| compound | space group | system | experiment | method | remark | volume [Å³/atom] |
|---|---|---|---|---|---|---|
| Si$_2$CGe | P3m1 | under 12 GPa | - | LDA | - | 12.8 |
| α-aluminum(III) oxide | - | - | volume = 8.50 Å³/atom (diffraction) | PBEsol | - | 8.6 |
| B2 nickel monoaluminide | Pm-3m | - | volume = 11.96 Å³/atom (diffraction) | SevenNet-0 (machine-learned potential) | - | 12.0 |
| ordered ZnS$_{0.5}$Se$_{0.5}$ | R3m | - | - | PBE+D3 | doubtful | 20.9 |
| ordered Zr$_{0.75}$Ti$_{0.25}$O$_2$ | P4/mmm | - | - | SevenNet-l3i5 (machine-learned potential) | - | 10.9 |
| Hf2TiN3 | P-3m1 | -1.5% biaxial strain in the (0001) plane | - | PBEsol | - | 10.5 |
| InTe | C2/m | - | InTe (Fm-3m): volume = 29.22 Å³/atom (diffraction) | MACE-MPA-0+D3(BJ) (machine-learned potential) | - | 31.2 |
| SrAg4SnO4 | C2 | - | - | PBEsol | doubtful: it relaxed to a cell whose proportions differ from the given one's by over 8% | 16.2 |
| Mo$_9$PtTiCu | P4mm | - | - | MACE-MPA-0 (machine-learned potential) | - | 15.5 |
| Cu$_4$Cd$_4$AsP$_3$ | P-43m | - | - | PBE | - | 18.7 |
| CoPd | P-6m2 | -0.75% uniaxial strain along [0001] | - | PBE | - | 13.4 |
| carbon dioxide | P6$_4$22 | - | CO2 (Pa-3): volume = 14.82 Å³/atom (150 K, diffraction) | PET-OMat-S (machine-learned potential) | - | 8.3 |